First-principles data

With r²SCAN, we obtain for CoNiF5 (No. 15) a largest local magnetic moment (spin contribution) of 3.160 μ_B. With LDA, we obtain for MnZnS2 (No. 156) (spins ferromagnetic) a largest local magnetic moment (spin contribution) of 4.152 μ_B. With r²SCAN, we obtain for LaCrO3 (No. 74) a largest local magnetic moment (spin contribution) of 2.462 μ_B. As measured, LaCrO3 (orthorhombic perovskite, Pnma) has an ordered moment of 2.5 μB (for Cr, neutron diffraction). Calculations on VPt2S6 (No. 148) (spins ferromagnetic) with HSE06 (remark: doubtful: the run may have ended in a false, metastable or unconverged electronic or spin state) yield a largest local magnetic moment (spin contribution) of 1.659 μ_B. With r²SCAN, we obtain for rosiaite-type NiSb2O6 (No. 162) a largest local magnetic moment (spin contribution) of 1.718 μ_B. Experimentally, NiSb2O6 (P42/mnm) has an ordered moment of 1.6 μB (for Ni, 1.5 K, neutron powder diffraction). With PBEsol, we obtain for MgV2S4 (Fd-3m) (spins tetrahedral) a largest local magnetic moment (spin contribution) of 1.642 μ_B, a ΔE vs. the state converged from a ferromagnetic initial guess of 16.18 meV per V atom and an average DOS within approximately ±0.4 eV of the Fermi level of 0.828 states/eV per atom. With MGGAC, we obtain for SrMnCl4 (No. 10) a largest local magnetic moment (spin contribution) of 4.605 μ_B. Calculations on CsMnVF6 (No. 163) with HSE06 yield a largest local magnetic moment (spin contribution) of 4.645 μ_B. With r²SCAN, we obtain for NaInMoF6 (P312) (on the lattice of NaInTiF6) (remark: doubtful: the cell isn't fully relaxed) a largest local magnetic moment (spin contribution) of 1.807 μ_B. With mBEEF, we obtain for HfVO4 (No. 12) (+0.8% biaxial strain in the (001) plane) a largest local magnetic moment (spin contribution) of 1.071 μ_B. With HSE06, we obtain for CrMnO2F2 (No. 65) a largest local magnetic moment (spin contribution) of 3.496 μ_B. Calculations on EuOBr (P4/nmm) (+2.4% uniaxial strain along [001]) with MGGAC yield a largest local magnetic moment (spin contribution) of 5.907 μ_B.